Computed values

Compound; Symmetry; Case; Method; Volume [Å³ per atom]; experiment
Pt3Mg3SnSb; Pmm2; -; DFT (PBEsol); 18.0; -
HfSiO4; I-4m2; -; DFT (PBE); 11.4; HfSiO4 (I41/amd): volume 10.73 Å³/atom (diffraction)
Ge8SiC; Imm2, orthorhombic; -; DFT-LDA; 19.2; -
ordered In0.5Al0.5P; P-4m2, tetragonal; -1% [110] uniaxial strain; DFT (PBE); 23.3; -
CSn2SiO8; P3m1, trigonal; -; SevenNet-0 (machine-learned potential); 20.8; -
ordered Mg0.5Zn0.5SnO3; R3, rhombohedral; +2% biaxial strain parallel to (11-20); rigid-ion Morse (force field); 11.6; -
2H-CuAlO2; P63/mmc; -; DFT (PBE); 10.3; volume 9.99 Å³/atom (diffraction)
Zr2NiAuIn; Cmmm, orthorhombic; -; DFT (PBEsol); 18.3; -
Sb2V2P3Cl3; Pmm2, orthorhombic; at a pressure of 1 GPa; AM05; 21.4; -
Sr2TiSnO6; P4/mmm; -; rigid-ion Morse (force field); 12.8; -
RhCo4Ag; P-6, hexagonal; +4.5% biaxial strain parallel to (10-10); RPBE; 14.0; -
CsCl-type LiHg; Pm-3m, cubic; -; DFT (PBE); 18.5; volume 17.76 Å³/atom (diffraction)
HfNbCN; R3m; -1.5% uniaxial strain along [1-100]; DFT-LDA; 11.0; -
MnAl; Pm-3m, cubic; -; revTPSS; 12.4; -
ordered In0.5Ga0.5P0.25Sb0.25As0.5; C2, monoclinic; at a pressure of 6 GPa; DFT (PBEsol); 24.1; -
SiO2; P6_222, hexagonal; -; DFT (PBEsol); 13.7; volume 13.23 Å³/atom (diffraction)
YInGaN3; C2/m, monoclinic; at a pressure of 12 GPa; DFT (PBEsol); 11.6; -
PtCu; Amm2, orthorhombic; -; MEAM (force field); 14.4; -
HfTi2SiO8; Pmmm; at 5 GPa; LAK; 10.4; -
monoclinic SrBiO3; -; -; r2SCAN meta-GGA; 15.6; volume 15.38 Å³/atom (diffraction)
SrAl2HfO6; P4/mmm, tetragonal; -; DFT (PBEsol); 9.9; -
CuPt-ordered GaP0.5As0.5; -; 50% unlike-species pairs, R3m ordering; GFN1-xTB (tight binding); 23.3; -
Na4BaN2; I41/amd; -; DFT (PBEsol); 21.6; -
ordered Hf0.25Ti0.75O2; C2/m, monoclinic; -3% [010] uniaxial strain; DFT (PBEsol); 10.7; -